Simulation summary

* triclinic Y15CoSe16S16 (P1): r²SCAN bulk modulus 44 GPa
* triclinic C5H7ON3S·3H2O (P-1), Sb_{S}: the study of a defect (r2SCAN+rVV10, along one configuration coordinate) width of the defect's emission band at half its height, at 300 K 0.59 eV, defect's Huang-Rhys factor 3.4
* hexagonal Mn3Fe2Si3(0001) slab (P63/mcm): r²SCAN surface energy 1.90 J/m2
* α-LaB3O6: r²SCAN volume 10.6 Å³/atom; vs observed: volume 10.60 Å³/atom (diffraction)
* Dy3TaO7 (C2221): r²SCAN elongation of the equilibrium shape 1.24, flatness of the equilibrium shape 1.11, share of the equilibrium shape on its main form of face 58 %, mean surface energy of the equilibrium shape 1.08 J/m², formation energy of a 5 nm particle -3.615 eV per atom, sphericity of the equilibrium shape 0.852
* tetragonal LaPr3Co8P8 (P4/mmm): r²SCAN (remark: 4f moments left out; the magnetic order is undecided) largest atomic moment 0.83 μB, magnetisation 0.24 T, size of the spin polarisation at Fermi level 11 %, lead of parallel spins over the best other order 0.0 meV per magnetic atom; vs observed: LaPr3Co8P8 (alloy, I4/mmm): ordered moment 3.1 μB (for Pr, 4 K, powder neutron diffraction)
* LiTmTe2 (P-3m1): r2SCAN+rVV10 (remark: 4f moments left out) net moment 0.00 μB/atom
* monoclinic OsIn32As7P24(110) slab (P2): r2SCAN+rVV10 surface energy 0.79 J/m2